DFT results

Formula, Symmetry, Case, expt., Functional, Remark, Computed Eg [eV]
PtSSe, -, "two-dimensional structure, 180°-twisted bilayer, Se-on-Se stacking", -, LDA, -, 0.61
CdZn3S2Te2, P3m1, -, -, optB86b-vdW, -, 0.00
Ti₂FeNiSn₂, P-4m2, 2:2 superlattice, -, LDA, -, 0.00
ordered In₀.₅Ga₀.₅Se, -, "two-dimensional structure, parallel-stacked bilayer, Se on top of Se", -, LDA (VWN), -, 1.07
4H-silver, P6₃/mmc, -, "Ag (Fm-3m): band gap = 0 eV (a metal, no gap)", r2SCAN, -, 0.00
TaSSe, -, "sheet, two layers, turned 180°, Se over S", -, r2SCAN, -, 0.00
PtCoSi₂, Pmc2₁, -, -, PBE, -, 0.00
CdPbHg2Se4, P3m1, 1 + 1 superlattice, -, PBEsol, -, 0.23
ordered Al₀.₅Ga₀.₅Sb, P3m1, -, -, PW91, -, 0.17
ordered Cs₀.₅Rb₀.₅O, Pmmn, 3:3 superlattice, -, HSE06@PBE, -, 3.49
Li₄TeSeO₆, P1, 2:2 superlattice, -, LDA, -, 3.10
HgGeN₂, P3m1, -, -, PBE, -, 0.00
alpha-tin selenide, -, -, "band gap = 0.91 eV (300 K, optical absorption edge)", B3PW91, -, 1.54
SrSeS, Cmmm, 1:1 superlattice, -, HSE06@PBE, -, 1.86
SbAsS₂I₂, P2₁/m, 2:2 superlattice, -, PBE+D3(BJ), -, 0.93
MoTe2, -, sheet, -, HSE06, -, 1.65
zirconium disulfide, -, "two-dimensional structure, two monolayers stacked with a 180° twist, sulfur above zirconium", -, HSE06, -, 1.83
ZrTiO4, P21212, -, "ZrTiO4 (alloy, Pbcn): band gap = 3.65 eV (diffuse reflectance at room temperature)", GW (G₀W₀@PBE), -, 4.35
HfSSe, P3m1, -, -, rSCAN, -, 0.85
FeCoNi₂B₄, Pmm2, 1:1 superlattice, -, LDA, -, 0.00
Rb₂Au₆P₂IBr, P3m1, 1:1 superlattice, -, PBEsol, doubtful: the gap is so narrow that the bands may be crossed or inverted, 0.07
Cd₂ZnSe₂Te, Imm2, -, -, HSE06@PBE, -, 1.15
La₂AlGaO₆, P4/mmm, 1:1 superlattice, -, GW (G₀W₀@PBE), -, 4.72
D019 Ti₃Ga, -, -, -, revPBE, -, 0.00